Crystal	Space group	System	experimental value	Theory	Result
C₆H₁₄N₄O₆	P2₁/c, no. 14	-	-	SG4	calculated band gap E_g 3.13 eV
Ba₂SrI₆	P6̄2m, no. 189	+0.8% uniaxial strain along [11-20]	-	DFT-PBEsol	mean atomic volume 38.6 Å³/atom
In₃PAs₂	Imm2, no. 44	-0.8% biaxial strain in the (001) plane	-	DFT-PBEsol	strain energy 0.873 meV atom⁻¹; average in-plane normal stress (+ tensile, − compressive) -0.638 GPa
marinite Li₂CoS₂O₈	-	-	ordered moment 3.33 μB (for Co, 1.85 K, neutron powder diffraction)	DFT-r2SCAN	maximum site-projected spin moment 2.740 Bohr magnetons
RbNaBa₂P₂	P4̄m2, no. 115	-	-	AM05	frequency of the lowest Γ-point optical mode (negative values denote imaginary frequencies) 49.20 cm^-1
CuPtNi₂Al₂	Amm2, no. 38	+1.6% uniaxial strain along [001]	-	SCAN+rVV10	N(E) within ~0.2 eV of E_F 0.411 states/eV per atom
Ti2VRuN4	P-6m2	-	-	RPA@r2SCAN	formation enthalpy -0.80 eV/atom
MgY₂Ni₉	R3m, no. 160	-	-	HSEsol	N(E) within ~0.4 eV of E_F 0.271 states/eV per atom; electron spin polarization in an energy window around E_F 3.71 %; maximum site-projected spin moment 0.667 Bohr magnetons
Zr₆RuSi₂	P6̄2m, no. 189	on the lattice of Zr6RuGa2	-	DFT-r2SCAN	average distance from each atom to its closest neighbor 2.805 Å; mean bond length between the Si site and its 9 nearest neighbours 2.939 Å
Nb2NiAl3	P63/mmc	+2.4% biaxial strain in the (10-10) plane	-	WC	N(E) within ~0.4 eV of E_F 0.541 states/eV per atom
SrPdCu₄	P6̄m2, no. 187	+1.5% biaxial strain in the (0001) plane	-	DFT-r2SCAN	lattice strain Δd/d_0 of the (0001) planes -1.243 %
Zr₄Au	C2/m, no. 12	-	-	DFT-PBEsol	mean atomic volume 21.0 Å³/atom
Co₆PtNi₅	Immm, no. 71	-	-	EAM (force field)	mean atomic volume 11.2 Å³/atom
MoPd₇	I4/mmm, no. 139	-	-	GFN1-xTB (tight binding)	frequency of the lowest Γ-point optical mode (negative values denote imaginary frequencies) 27.74 cm^-1
Cd₃Hg₂S₄Te	Imm2, no. 44	-	-	DFT-PBEsol	calculated band gap E_g 0.00 eV
scandium orthoaluminate perovskite	Pnma, no. 62	-	a = 5.231, b = 7.2, c = 4.936 Å (293 K, diffraction, on the paper's own axes), density 4.28 g/cm³ (perovskite)	DFT-r2SCAN	lattice parameter a 5.231 Å; length of lattice vector b 7.206 Å; unit-cell edge length c 4.937 Å; mass density 4.280 g/cm^3; average distance from each atom to its closest neighbor 1.926 Å